Calculated properties

| Formula | Symmetry | Case | Method | Remark | Calculated smallest direct gap [eV] | experiment |
|---|---|---|---|---|---|---|
| magnesium metagermanate | C2/m, No. 12 | - | LDA | - | 2.371 | MgGeO3 (Pbca): optical gap 5.68 eV (polycrystal, 295 K, diffuse reflectance) |
| zinc-blende cadmium sulfide | - | (1 1 0) surface, thickness t = 6.2 Å | GGA-PBEsol | - | 1.753 | bulk CdS (sphalerite, F-43m): band gap 2.42 eV (298 K) |
| NaNbO3 | R3c | - | PBE0@PBE | - | 5.477 | NaNbO3 (Pbcm): smallest direct gap 4.45 eV (295 K, spectroscopic ellipsometry) |
| lutetium oxide | - | (0001)-oriented film, approx. thickness 12 Å, S instead of the outermost O | WC | - | 2.394 | - |
| ordered WS1.5Se0.5 | Pmn21, No. 31 | - | HSE03 | - | 1.734 | - |
| BiSbTe3 | R3m, No. 160 | - | LDA | doubtful: the gap is so narrow that the bands may be crossed or inverted | 0.042 | - |
| 2H-WTe2 | P63/mmc | sheet, 3 layers | HSE06@PBE | - | 1.423 | - |
| magnesium lead tin sulfide (MgPb4SnS6) | P2/m, No. 10 | (1 1 0) surface, thickness t = 10.8 Å | HSE | - | 1.177 | - |
| InGaSe2 | P3m1 | sheet, 4 layers | r2SCAN+D3(BJ) | - | 0.937 | - |
| Cu2WS4 | P-42m | - | HSE | - | 2.584 | - |
| orthorhombic Sb2Se3 | Pnma | sheet, 1 layer | HSE06@PBE | - | 1.317 | bulk Sb2Se3 (orthorhombic, Pnma): smallest direct gap 1.17 eV (298 K) |
| gamma-InSe | R3m | sheet, 1 layer | LDA | - | 1.775 | bulk InSe (rhombohedral, R3m): smallest direct gap 1.35 eV |
| Al2NP | R3m, No. 160 | (11-20) surface, thickness t = 5.2 Å | rSCAN | - | 1.102 | - |
| MgCdSe2 | R3m | - | r²SCAN | - | 1.863 | - |
| tungsten disulfide | P63/mmc, No. 194 | isolated sheet, layer number N = 1 | HSEsol | - | 2.427 | bulk WS2 (P63/mmc): smallest direct gap 1.98 eV (300 K, A exciton transition energy, exciton binding not added) |
| sodium hydride | Fm-3m, No. 225 | (0 0 1) surface, thickness t = 7.2 Å | GGA-PBEsol | - | 4.282 | - |
| Ge2SSe | P21/m | sheet, 3 layers | r2SCAN+rVV10 | - | 1.373 | bulk Ge2SSe (alloy, Pnma): smallest direct gap 1.38 eV (polarised absorption and photoreflectance) |
| NaYS2 | R-3m | (11-20) surface, 5.9 Å film | r²SCAN | - | 2.035 | - |
| SiSn | Imm2 | (100) surface, 8.4 Å film, hydrogen-capped | HSE | - | 1.728 | - |
| In2NP | - | (100)-oriented film, ~8 Å thick, indexed on the ordered crystal's axes, outermost P replaced by Sb | HSEsol | - | 1.683 | - |
| Pb3Se2Te | Immm, No. 71 | (1 0 0) surface, thickness t = 4.5 Å | PW91 | - | 1.270 | - |
| GaAl2P2As | Imm2, No. 44 | (0 1 0) surface, thickness t = 5.9 Å | HSE06@PBE | - | 1.483 | - |
| chalcopyrite silver indium selenide | - | (1 1 0) surface, thickness t = 6.6 Å | r²SCAN | - | 1.753 | bulk AgInSe2 (I-42d): band gap 1.18 eV |
| HfPtSSe3 | Cm, No. 8 | isolated sheet, 2-layer slab | HSEsol | - | 1.766 | - |